Simulation summary

NaRhF6 [Fm-3m], O substituting for F, 16.7% O | v2-sregTM (remark: doubtful: the average over energy may be far from the value at the Fermi level itself, and can even change the other way) | electronic density of states near the Fermi level (within about 0.4 eV): 0.247 states/eV per atom
AgLaMg2 [F-43m] | optB88-vdW | electronic density of states near the Fermi level (within about 0.4 eV): 0.609 states/eV per atom
SnHf4C2Se [P-6m2], S-on-Se substitution, sublattice concentration 1/4 | r2SCAN+SOC | electronic density of states near the Fermi level (within about 0.4 eV): 0.281 states/eV per atom
Au3Pd [P6_3/mmc], Co-on-Pd substitution, sublattice concentration 1/6 | hybrid DFT (HSE06) | electronic density of states near the Fermi level (within about 0.4 eV): 0.251 states/eV per atom | spin polarization near the Fermi level: -0.56 % | net spin magnetisation per cell: 2.099 Bohr magnetons | highest spin moment of any atom: 2.085 Bohr magnetons
Ag17PdZn2Al4 [I4mm] | DFT (LDA) | electronic density of states near the Fermi level (within about 0.4 eV): 0.310 states/eV per atom
α′-Ag3In [Pm-3m], Cu substituting for In, 1 in 8 | DFT (LDA) | electronic density of states near the Fermi level (within about 0.4 eV): 0.299 states/eV per atom
La6AuGa [C2/m] | hybrid DFT (HSE06) | electronic density of states near the Fermi level (within about 0.4 eV): 0.774 states/eV per atom
D03 GaFe3 | MS1 | electronic density of states near the Fermi level (within about 0.4 eV): 0.864 states/eV per atom | spin polarization near the Fermi level: -53.88 % | highest spin moment of any atom: 2.517 Bohr magnetons; vs experiment: ordered moment 1.7 μB (for Fe)
Ta3S4 [P63/m] | DFT (r2SCAN) | electronic density of states near the Fermi level (within about 0.4 eV): 0.373 states/eV per atom
PtMn3Nb2 [R-3m] | vdW-DF | electronic density of states near the Fermi level (within about 0.4 eV): 1.093 states/eV per atom
Ca2Rh4GaSn3 [C222], Bi substituting for Sn (4-fold site), 1 in 9 | HISS | electronic density of states near the Fermi level (within about 0.4 eV): 0.352 states/eV per atom
SrCaCo4B4 [F222] | SCAN+rVV10 | electronic density of states near the Fermi level (within about 0.4 eV): 0.283 states/eV per atom